Crystal; Symmetry; Case; experiment; Theory; Mean atomic volume [Å^3/atom]
Sn; I-43m; -; Sn (I41/amd): volume = 27.06 Å³/atom (298 K, diffraction); r2SCAN+rVV10; 38
Sr₂ThIr₈PbGe₆Si₂; P4/mmm; -; -; PBEsol; 18
TaNi₁₂CuZn₂; I4/mmm; -; -; r²SCAN; 11
Ca₁₃Cd₄O₁₇; P4/mmm; -; -; LAK; 15
Hf₂Tl₂N; P3̄m1; -; -; r2SCAN+rVV10; 19
KSr₄GaAs₂Te₃; P4₂/m; -; -; r2SCAN+rVV10; 34
ordered Ga₀.₅Al₁.₅Te₃; P2₁; -; -; r2SCAN+rVV10; 33
Zn₃BeTe₄; P6₃mc; -; -; r2SCAN+rVV10; 27
LiCuAl; Imma; -; -; r²SCAN; 15
ordered Hg₀.₇₅Cd₀.₂₅Te₀.₅S₀.₅; C2; -; -; r2SCAN+rVV10; 30
Tl₃InSn₃O₁₂; P1̄; -; -; HSEsol; 12
Ti2BiO; Cmcm; -; -; r²SCAN; 19
Hf₂In₂C; R3̄m; -; -; r²SCAN; 19
LiBaLaMoO₆; R3; -; -; r²SCAN; 13
Ta₂O₅; Cmmm; -; Ta2O5 (Pmmm): volume = 12.73 Å³/atom (diffraction); r2SCAN+rVV10; 17
CuInS2; Cm; -; CuInS2 (I-42d): volume = 21.22 Å³/atom (diffraction); HSE06; 22
Mg₃Sb₂As₂O₆F₆; Fmm2; -; -; r2SCAN+rVV10; 13
Ni₂Ir₃Zn₃; P4/mmm; -; -; r²SCAN; 13
Ti₄Ta₃Tc₉; Pm3̄m; no spin; -; r²SCAN; 15
Mg4Ni3Pt9; Pm-3m; -; -; r²SCAN; 15
NiCu16ZnGe6; Pm; -; -; HSE06; 13
NaTl; P4/mmm; -; NaTl (Fd-3m): volume = 26.19 Å³/atom (diffraction); r²SCAN; 27
La₇Cu₈RhO₁₆; C2/m; -; -; r2SCANh; 17
BiNb2S4; C2/m; -; -; r2SCAN+rVV10; 22
Ti₄VC₂N₃; R3̄m; -; -; r²SCAN; 9
Ag₂CdSiTe₂Se₂; C2; -; -; r2SCAN+rVV10; 28
Na₂Ga₂ThSi₃O₁₂; I4₁/acd; -; -; r²SCAN; 11
FeGeO₃; C2/m; -; FeGeO3 (C2/c): volume = 11.41 Å³/atom (diffraction); r²SCAN; 11
HgGeSiO₅; C2/c; -; -; r²SCAN; 11
YHf₂ZrN₄; P6₃/mmc; -; -; r²SCAN; 12
CsLi₂Pt₆In₉; P4/nmm; -; -; r²SCAN; 23
Zr₄PbO₂; P6₃/mmc; -; -; r²SCAN; 17